First-principles data

Formula; Space group; System; Method; Remark; Result; measured
MoSi2C3; P3m1; -; PET-MAD-S 1.6 (machine-learned potential); -; compression modulus 211 GPa; -
α-germanium(IV) nitride; -; (0001) plane strained biaxially by -2.4%; DFT (PBE); -; me* 0.26 m0; -
YAlO3; R-3; +1.5% biaxial strain in the (0001) plane, other dimensions held; HSE06@PBE; -; calculated Eg 6.5 eV; -
SnPbSSe; R3m; -; revPBE; doubtful: it includes the strain energy of another functional's geometry; E_form -0.5 eV/atom; -
vacancy-ordered double perovskite caesium hexachloroplatinate; Fm-3m; uniaxial strain ∥ [111]: -0.5%; SCAN; -; "directional harmonic mean hole mass ⟨1/mh*⟩⁻¹ 3.496 m0; energy relative to the unstrained structure 0.137 meV per atom; uniaxial normal stress (compression negative) -0.147 GPa"; -
LaFeO3 (lanthanum orthoferrite); R-3c; -; WC; -; "N(E) within ~0.2 eV of EF 0.553 states/eV per atom; spin polarisation of the electronic states near the Fermi level -64.71 %; largest single-site spin moment (m_max) 2.478 μ_B"; LaFeO3 (Pnma): ordered moment = 4.6 μB (for Fe)
Te2MoO9; Cmmm; -; HSE06@PBE; -; calculated Eg 1.9 eV; -
Pb2FeNbO6; P4/mmm; uniaxial strain ∥ [001]: +1%; SevenNet-0 (machine-learned potential); not the ground state; volume 13 Å3/atom; -
Li6SiWS8; P-42m; -; DFT (PBEsol); -; volume 26 Å3/atom; -
AlN; Fm-3m; -4.5% biaxial strain in the (110) plane, other dimensions held; CHGNet 0.3.0 (machine-learned potential); without LO-TO splitting; highest Γ-point phonon frequency 615 cm^-1; AlN (F-43m): highest zone-centre phonon = 646 cm⁻¹ (film, infrared spectroscopic ellipsometry)
Ga4Se3S; P3m1; (0001) biaxial strain, ε∥ = +2%, ε⊥ = 0; PET-OMat-S+D3(BJ) (machine-learned potential); -; "energy relative to the unstrained structure 6.928 meV per atom; direction-averaged in-plane stress σip (positive for tension) 2.234 GPa"; -
Al (aluminum); -; -; DFT-LDA; -; compression modulus 85 GPa; bulk modulus = 70 GPa
Al5P3As2; I-4m2; -; GFN1-xTB (tight binding); -; compression modulus 69 GPa; -
Zr3N; R-3c; (0001) plane strained biaxially by -0.75%; DFT (PBEsol); -; "lattice constant a 5.569 Å; lattice constant c 15.65 Å; mass density 6.820 g/cm^3; average nearest-neighbor distance 2.240 Å; shortest N–neighbor distance in the first coordination shell 2.240 Å; maximum first-shell bond length around nitrogen 2.240 Å"; -
Au3AgSb; P2/m; -; DFT-LDA; -; N(E) within ~0.2 eV of EF 0.339 states/eV per atom; -
CdFeCoO4; Imma; -; PBE+U; -; largest single-site spin moment (m_max) 4.290 μ_B; -
B1 calcium telluride; -; uniaxial strain ∥ [001]: +1%; HSE06@PBE; -; calculated Eg 2.3 eV; unstrained CaTe (Fm-3m): optical gap = 4.1 eV
WMoSe4; Pmma; (001) plane strained biaxially by +1%; r2SCAN+D3(BJ); -; volume 21 Å3/atom; -
ScInN2; P4/mmm; shear strain of +3.38% between the [100] and [001] directions; DFT (PBEsol); -; "average nearest-neighbor distance 2.277 Å; shortest N–neighbor distance in the first coordination shell 2.277 Å; maximum first-shell bond length around nitrogen 2.304 Å"; -
In5P3As2; Imm2; -; r2SCAN meta-GGA; -; me* 0.04 m0; -
TiO2 (titania); P3_221; (0001) plane strained biaxially by -0.8%; rev-vdW-DF2; -; volume 19 Å3/atom; unstrained TiO2 (P42/mnm): volume = 10.39 Å³/atom (diffraction)
SnGeSi2O8; Pm; (001) biaxial strain, ε∥ = +1.5%, ε⊥ = 0; DFT-LDA; -; calculated minimum direct band gap 1.739 eV; -
TaMoC2; P4/mmm; -; SevenNet-0 (machine-learned potential); -; "VRH shear modulus G 66.16 GPa; VRH Young's modulus 184.9 GPa; elastic modulus C11 368.4 GPa; elastic modulus C12 278.8 GPa; elastic modulus C13 229.9 GPa; elastic modulus C33 494.2 GPa"; -
In3ScO6; R32; -; DFT (PBE); doubtful: it includes the strain energy of another functional's geometry; energy per atom referenced to the R3 atomic arrangement -0.586 meV per atom; -